monoclinic Cu6Sc2Ge [C2/m] (under an applied pressure of 9 GPa) was studied in DFT-PBEsol, where its average DOS within approximately ±0.2 eV of the Fermi level equals 0.512 states/eV per atom.

orthorhombic Ni5PtCoFe [Pmm2] was studied in DFT-HSE06 (remark: doubtful: it includes the strain energy of another functional's geometry), where its ΔH_f equals -0.20 eV atom⁻¹.

Within DFT-PBEsol, GaCuSO [R3m] is found to have a B_0 of 104 GPa.

Within LAK, Cu3Sn [P63/mmc] is found to have a calculated electronic band gap of 0.00 eV. Experiment gives Cu3Sn (phase not stated) a band gap of 0 eV (a metal, no gap).

trigonal MoRu2TiN4 [P-3m1] (under an applied pressure of 6 GPa) was studied in mBEEF, where its volume per atom equals 9.7 Å^3/atom.

monoclinic In3Ga3P2Sb4 [Cm] was studied in PET-OMAD-S (machine-learned potential), where its volume per atom equals 28.3 Å^3/atom.

niobium gallium carbide MAX phase ([0001] axis strained uniaxially by -0.5%) was studied in DFT-HSE06, where its volume per atom equals 14.3 Å^3/atom.

Within DFT-r2SCAN, D03 Fe3Ge (+2% biaxial strain in (110), no Poisson relaxation) is found to have an average DOS within approximately ±0.2 eV of the Fermi level of 0.731 states/eV per atom, an average v_F of 3.850 10⁵ m/s, a spin polarization around the Fermi energy of -47.32 % and a maximum site-projected spin moment of 2.651 μB. Experimentally, unstrained Fe3Ge (Pm-3m) has an ordered moment of 2.2 μB (for Fe, by magnetisation measurements).

Cu2CdSiS3Te [Cm] was studied in DFT-PBEsol, where its electron effective mass equals 0.15 m_0.

Within DFT-PBEsol, tetragonal Ag2NiFe [P4mm] (with the lattice vectors of FeNiCu2) is found to have a magnetic moment of 0.70 Bohr magnetons per atom.

Within DFT-PBEsol, cubic Fe2Nb [Fd-3m] (nonmagnetic calculation) is found to have an a of 6.653 Å, a density of 9.231 g cm⁻³ and a mean NN distance of 2.487 Å.

Within rVV10, beta-KrF2 [P42/mnm] (at 2 GPa) (remark: without LO-TO splitting) is found to have a highest phonon wavenumber at q = 0 (without LO–TO splitting) of 503 cm^-1.

tetragonal hafnium silicon selenide (HfSiSe) [P4/nmm] was studied in PET-OMAD-S (machine-learned potential) (remark: without LO-TO splitting), where its highest phonon wavenumber at q = 0 (without LO–TO splitting) equals 332 cm^-1.

Within DFT-r2SCAN, AgTaO3 [Pm-3m] is found to have a volume per atom of 12.5 Å^3/atom. In experiments on AgTaO3 (R3c), the volume is 12.10 Å³/atom (diffraction).

Within vdW-DF, cubic Fe2ZrGe [Fm-3m] (remark: without LO-TO splitting) is found to have a highest phonon wavenumber at q = 0 (without LO–TO splitting) of 246 cm^-1.

Y3P2Bi [P-3m1] was studied in DFT-r2SCAN, where its volume per atom equals 25.5 Å^3/atom.

tetragonal potassium tellurate (K2TeO4) [I4/mmm] was studied in SevenNet-0 (machine-learned potential), where its B_0 equals 63 GPa.

Within DFT-PBEsol, Zr4AgIn3 [P4/mmm] is found to have a volume per atom of 20.7 Å^3/atom.

rhombohedral Al7P4As3 [R3m] was studied in GFN1-xTB (tight binding), where its Hill-averaged shear modulus G_H equals 33.21 GPa, its isotropic Young's modulus in the Voigt–Reuss–Hill (VRH) scheme equals 85.81 GPa, its C11 equals 121.2 GPa, its C12 equals 46.15 GPa, its C13 equals 38.48 GPa and its C33 equals 129.6 GPa.

Na2Zn2GeSn [P-6m2] was studied in DFT-PBEsol, where its ΔH_f equals -0.05 eV atom⁻¹.

Within DFT-r2SCAN, AuBi3O6 [P2/m] is found to have a Hill-averaged shear modulus G_H of 30.83 GPa, an isotropic Young's modulus in the Voigt–Reuss–Hill (VRH) scheme of 83.06 GPa, a ν (Hill average) of 0.347, a polycrystalline longitudinal elastic wave velocity v_l of 3.652 km s⁻¹ and a v_t (polycrystal) of 1.768 km s⁻¹.

monoclinic C16H6S6 [C2/c] (under an applied pressure of 0.5 GPa) was studied in HSE06+D3(BJ), where its electron effective mass equals 2.70 m_0.

Within SOGGA, cubic BiCu3Te4 [P-43m] is found to have a calculated electronic band gap of 0.00 eV.

tetragonal Al4In2YTb [P4/mmm] was studied in DFT-r2SCAN, where its average DOS within approximately ±0.2 eV of the Fermi level equals 0.421 states/eV per atom, its spin polarization around the Fermi energy equals -20.42 %, its Hill-averaged shear modulus G_H equals 58.39 GPa, its isotropic Young's modulus in the Voigt–Reuss–Hill (VRH) scheme equals 137.9 GPa, its C11 equals 149.4 GPa and its C12 equals 39.20 GPa.

rhombohedral Al5PAs4 [R-3m] ([0001] axis strained uniaxially by +2.4%) was studied in vdW-DF-cx, where its average DOS within approximately ±0.2 eV of the Fermi level equals 0.343 states/eV per atom.

Within DFT-HSE06, tetragonal MnBeS2 [I-42d] (under an applied pressure of 1.5 GPa) is found to have a magnetic moment of 0.00 Bohr magnetons per atom.

Within mTASK, tetragonal platinum difluoride (PtF2) [P4_2/mnm] (with the lattice vectors of NiF2) (remark: doubtful: a missing or small moment may come from starting with too little spin, or none) is found to have an average DOS within approximately ±0.2 eV of the Fermi level of 0.529 states/eV per atom.

Within rev-vdW-DF2, trigonal AlGa3Se2S2 [P3m1] ([1-100] axis strained uniaxially by -1.2%) is found to have an electron effective mass of 0.49 m_0.

triclinic C20H10Br8O4 [P-1] was studied in rVV10, where its volume per atom equals 14.0 Å^3/atom.

tetragonal ScCs2I5 [P4/mmm] was studied in DFT-PBEsol (remark: doubtful), where its directionally averaged hole effective mass (harmonic mean) equals 0.787 m_0.

Pd6NiSn [P4/mmm] was studied in optPBE-vdW, where its average DOS within approximately ±0.2 eV of the Fermi level equals 1.447 states/eV per atom.

tetragonal AlCuCo2 [P4/mmm] was studied in DFT-r2SCAN (remark: doubtful), where its B_0 equals 170 GPa.